First-principles data

Task: estimate the LDA result for In₃SrNaP₄ (space group No. 215) ((001)-plane biaxial strain: +2%).
Answer: calculated band gap 0.00 eV

Task: estimate the PBE0@PBE result for ordered Ge₀.₀₆₂₅Si₀.₉₃₇₅ (space group No. 38) ((010)-plane biaxial strain: +1%).
Answer: calculated band gap 1.74 eV

Q: What does PBE0@PBE give for anatase HfO₂?
A: The calculated band gap is 6.97 eV.
Experimentally, HfO2 (amorphous) has a band gap of 5.7 eV (electron energy loss spectroscopy).

Task: estimate the HSE06@PBE result for PtSnHf₂S₈ (space group No. 10) (under uniaxial strain of -2.4% in the [100] direction).
Answer: calculated band gap 1.47 eV

Q: What does HSE06@PBE give for SnPbCs₂I₆ (space group No. 83)?
A: The calculated band gap is 0.95 eV.
When CsPb0.5Sn0.5I3 (alloy, Pnma) is measured, the band gap is 1.34 eV (film, optical absorption).

Task: estimate the GLLB-SC result for novgorodovaite (CaCH₂O₃Cl) ((001)-plane biaxial strain: -1.5%).
Answer: calculated band gap 5.82 eV

Q: What does HSE06@PBE give for RuO₄ (space group No. 15) (external pressure of 8 GPa)?
A: The calculated band gap is 3.25 eV.

Q: What does AM05 give for AsAlN₂ (space group No. 156) (constrained to the InAlN₂ lattice)?
A: The calculated band gap is 0.00 eV.